Computed values

When CoCu (space group Pmmn) is calculated with GGA-PBEsol, the E$_f$ is 0.11 eV per atom. When β-Sn3N4 (space group P63/m) is calculated with PET-OMat-S (machine-learned potential) (remark: without LO-TO splitting), the top zone-centre optical mode is 735 cm-1. When Li2Au2Sn2Sb3As (space group Fmm2) is calculated with SevenNet-l3i5 (machine-learned potential), the E$_f$ is -0.22 eV per atom. We ran SevenNet-0 (machine-learned potential) on Pb$_2$HfTaO$_6$ (space group P4/mmm) and found that its V/N is 14.0 A^3/atom. We ran GGA-PBEsol on YSc2Al3N6 (space group C2/m) (+1% biaxial strain in the (001) plane) (remark: without LO-TO splitting) and found that its top zone-centre optical mode is 685 cm-1. We ran r2SCAN meta-GGA on VN (space group Fm$\bar{3}$m) and found that its elastic stiffness constant C$_{44}$ is 142.3 GPa, its VRH Poisson's ratio is 0.278, its polycrystalline longitudinal sound velocity is 9.568 km/s, its isotropic aggregate V$_S$ is 5.304 km/s and its Θ$_D$ (elastic) is 858.1 K. When it is measured, the Debye temperature is 420 K (B1, calorimetric, computed per mole of metal atoms only, low-temperature specific heat). When VN (Fm-3m) is measured, the Poisson's ratio is 0.256 (film, VRH average of measured elastic constants). When VN (cubic, Fm-3m) is measured, the C44 is 138 GPa (epitaxial single-crystal film on MgO(001), 1.2 um thick, SAW velocity directional variation). We ran GGA-PBE on Ti5Cr2Pd21 (space group P-3m1) and found that its net magnetic moment μ is 0.20 μ_B/atom. We ran GGA-PBE on Y$_4$CrCo$_2$Ga$_{16}$ (space group P4/mmm) and found that its E$_f$ is -0.47 eV per atom. We ran SevenNet-0 (machine-learned potential) on Zn$_4$GeSiO$_8$ (space group I$\bar{4}$) (remark: without LO-TO splitting) and found that its top zone-centre optical mode is 855 cm-1. When Ta2TiC3 (space group C2/m) (-4.5% uniaxial strain along [100]) is calculated with GGA-PBEsol, the computed band gap E$_g$ is 0.00 eV. When zinc-blende InAs (space group F$\bar{4}$3m) is calculated with PBE0, the computed band gap E$_g$ is 0.84 eV. In experiments on it, the band gap is 0.42 eV (at 2 K, by photoluminescence, on a single crystal). We ran PET-OMat-S (machine-learned potential) on CdZnO$_2$ (space group R3m) and found that its min. optical phonon freq. at Γ (imag. as negative) is 65.83 cm-1.